[PET-MAD-S 1.6 (machine-learned potential)] Si3C2Ge (space group Pmn2_1): volume per atom = 13 Å3/atom
[GGA-PBEsol] Ir3RuO8 (space group R-3): volume per atom = 10 Å3/atom
[PET-OMAD-S (machine-learned potential)] Ta4Nb4Mo (space group I4/mmm): volume per atom = 17 Å3/atom
[GGA-PBEsol] Cu2Ga2Te3S (space group C2): volume per atom = 24 Å3/atom
[MACE-MPA-0 (machine-learned potential)] Mn2Te3 (space group P63/mcm): volume per atom = 25 Å3/atom
[GGA-PBEsol] SrPd4Bi2 (space group P42/mnm): volume per atom = 21 Å3/atom
[r2SCAN meta-GGA] Ti4Ag3Au3 (space group Cmmm): volume per atom = 17 Å3/atom
[r2SCAN meta-GGA] Ta5Nb3O12 (space group P1): volume per atom = 14 Å3/atom
[SOGGA11] WSi3O8 (space group C222): volume per atom = 10 Å3/atom
[GGA-PBEsol] B19′ PdTi: volume per atom = 15 Å3/atom; vs expt.: PdTi (Pm-3m): volume = 16.08 Å³/atom (diffraction)
[MACE-MPA-0 (machine-learned potential)] Ti2Co3Ir (space group R-3m): volume per atom = 13 Å3/atom
[r2SCAN meta-GGA] ThAu2Si2 (space group I4/mmm): volume per atom = 19 Å3/atom
[GGA-PBEsol] Zr2Mo3Ge4 (space group P2_1/c): volume per atom = 16 Å3/atom
[r2SCAN meta-GGA] LaAuGa2 (space group C2/m): volume per atom = 22 Å3/atom
[HSE06 hybrid DFT] CsBiSTe (space group R3m): volume per atom = 35 Å3/atom
[r2SCAN meta-GGA] SrCaPtCuAl4 (space group Pm): volume per atom = 21 Å3/atom
[GGA-PBEsol] SrBiBS4 (space group C2/m): volume per atom = 22 Å3/atom
[HSE06 hybrid DFT] K8Au4P2BiSb (space group Imm2): volume per atom = 32 Å3/atom
[r2SCAN meta-GGA] HfZrTi2Fe4Ir4Ga4 (space group I-42m): volume per atom = 14 Å3/atom
[SevenNet-0 (machine-learned potential)] hcp Cu: volume per atom = 12 Å3/atom; vs expt.: Cu (Fm-3m): volume = 11.81 Å³/atom (diffraction)
[PET-OMat-S (machine-learned potential)] Ru3Ir3Co (space group R3m): volume per atom = 14 Å3/atom
[r2SCAN meta-GGA] Mo5Sn (space group Cmmm): volume per atom = 16 Å3/atom
[PET-OMat-S (machine-learned potential)] CaYAuAg (space group F-43m): volume per atom = 24 Å3/atom
[EAM (force field)] Ta8Pt (space group Fmmm): volume per atom = 18 Å3/atom